Cu6S5 (space group R-3) | r2SCAN | volume: 16.8 Å³/atom
NaGaSeS (space group Ima2) | r²SCAN+rVV10 | volume: 21.2 Å³/atom
(HF)3(NF3) (space group R3) | rev-vdW-DF2 | volume: 12.3 Å³/atom
Tl5Se2Cl (space group I4/mcm) | r²SCAN+rVV10 | volume: 29.1 Å³/atom
SrRhTl6 (space group P4/mmm) | r2SCAN | volume: 28.8 Å³/atom
ZnAlAsTe (space group R3m) | r²SCAN+rVV10 | volume: 25.2 Å³/atom
BaHgO2 (space group R-3m) | r²SCANh | volume: 23.7 Å³/atom [measured: BaHgO2 (P6322): volume 20.59 Å³/atom (diffraction)]
Mg2Ru2Ge (space group P4/mbm) | PBEsol | volume: 16.4 Å³/atom